DFT results

fcc Cu, at 12 GPa | EAM (force field) | cell volume per atom: 11.0 A^3/atom; vs experiment: Cu (Fm-3m) at ambient pressure: volume 11.81 Å³/atom (diffraction)
PtBi$_2$ [P31m] | PBEsol | DOS within ~0.2 eV of E$_F$: 0.420 states/eV per atom